DFT results

PBE+D3(BJ) gives Pt₂Te₂SeS [P3m1, no. 156] a theoretical bandgap energy of 0.00 eV.
HSE06@PBE gives Cd₂MgZnTe₄ [Fmm2, no. 42] a theoretical bandgap energy of 1.82 eV.
hybrid DFT (HSE06) predicts that YSc₂N₃ [C2/m, no. 12] (C2/m order with 50% unlike pairs) has a theoretical bandgap energy of 0.98 eV.
PBEsol0 gives C [Fd-3m] (+1.2% biaxial strain in the (001) plane) a theoretical bandgap energy of 5.53 eV. When unstrained C (diamond, Fd-3m) is measured, the band gap is 5.5 eV (300 K).
LAK predicts that B2 MgPd (+3% uniaxial strain along [001], other dimensions held) has a theoretical bandgap energy of 0.00 eV.
LDA (VWN) gives Pb₂SSe [P4/nmm, no. 129] (started as P4/nmm) a theoretical bandgap energy of 0.24 eV. In experiments on PbS0.5Se0.5 (alloy, Fm-3m), the band gap is 0.33 eV (300 K).
DFT-PBEsol gives Na₃AgS₂ [Ibam, no. 72] (-0.5% biaxial strain in the (001) plane) a theoretical bandgap energy of 2.23 eV.
DFT (LDA) predicts that MnAlPb [P4/nmm, no. 129] (on the lattice of MnAlGe) has a theoretical bandgap energy of 0.00 eV.
PBEsol0 predicts that Ba₃TiO₅ [I4/mcm, no. 140] has a theoretical bandgap energy of 4.74 eV.
DFT-PBE predicts that ScInN₂ [I4₁/amd, no. 141] has a theoretical bandgap energy of 1.56 eV.
DFT-PBEsol gives LiAu₂ [P3̄m1, no. 164] (+3.6% biaxial strain in the (0001) plane, other dimensions held) a theoretical bandgap energy of 0.00 eV.
DFT-PBEsol predicts that Ni₆PbSb [P4/mmm, no. 123] has a theoretical bandgap energy of 0.00 eV.
HSEsol gives Li₃NbS₄ [P4̄3m, no. 215] (on the lattice of Li3CrS4) a theoretical bandgap energy of 3.69 eV.
DFT-PBEsol gives Ca2TiTaO6 [P4/mmm] (on the lattice of Sr2TiTaO6) a theoretical bandgap energy of 0.00 eV.
DFT-PBE predicts that GaAl3As4 [Pm] (+0.75% shear strain between [001] and [100]) has a theoretical bandgap energy of 1.04 eV. Measurements on unstrained Ga0.25Al0.75As (alloy, F-43m) find a band gap of 2.0 eV (300 K, indirect, Schottky barrier photoresponse).
WC predicts that Ta₄VN₅ [P6̄m2, no. 187] has a theoretical bandgap energy of 0.00 eV.
DFT (r2SCAN) gives lutetium orthotantalate (LuTaO₄) [P1, no. 1] a theoretical bandgap energy of 3.59 eV.
DFT (LDA) predicts that Bi₄Sb₂Te₉ [C2/m, no. 12] (remark: doubtful: the gap is so narrow that the bands may be crossed or inverted) has a theoretical bandgap energy of 0.05 eV.
DFT-PBEsol gives ZrTiSi₂ [Pmmn, no. 59] (at 12 GPa) a theoretical bandgap energy of 0.00 eV.
DFT-PBEsol gives KAlTi₂O₆ [Amm2, no. 38] a theoretical bandgap energy of 3.06 eV.
HSE06+D3(BJ) gives a sheet of As2Se3 (+2.4% uniaxial strain along a shortest lattice vector) a theoretical bandgap energy of 1.10 eV.
GW (G0W0@PBE) gives Ge2Si [I-4m2] (+2% biaxial strain in the (001) plane) a theoretical bandgap energy of 0.58 eV.
HSE06+D3(BJ) predicts that Cs₂AuInBr₆ [Fm3̄m, no. 225] has a theoretical bandgap energy of 0.00 eV.
HSE06@PBE predicts that GeSi₂O₆ [C222, no. 21] (-0.8% uniaxial strain along [001]) has a theoretical bandgap energy of 6.38 eV.
r2SCANh predicts that SnAsF [F4̄3m, no. 216] (at 1.5 GPa) (remark: doubtful: the run may have ended in a false, metastable or unconverged electronic or spin state) has a theoretical bandgap energy of 0.26 eV.
HSE06@PBE predicts that Mg₄SnSiO₈ [C2/m, no. 12] has a theoretical bandgap energy of 4.67 eV.
DFT-PBEsol gives SnGe₂Si₃N₈ [Pm, no. 6] a theoretical bandgap energy of 2.37 eV.
HSE06@PBE predicts that WMoTe₄ [P6̄m2, no. 187] (at 2 GPa) has a theoretical bandgap energy of 0.96 eV.
rSCAN predicts that PtSnS3Se [P3m1] has a theoretical bandgap energy of 0.79 eV.
WC gives BaMoSe₄ [I4₁/a, no. 88] a theoretical bandgap energy of 0.42 eV.
DFT-PBEsol predicts that In3Al3AsSb5 [Pm] has a theoretical bandgap energy of 0.00 eV.
HSEsol predicts that Mg3SeTe2 [P3m1] has a theoretical bandgap energy of 2.58 eV.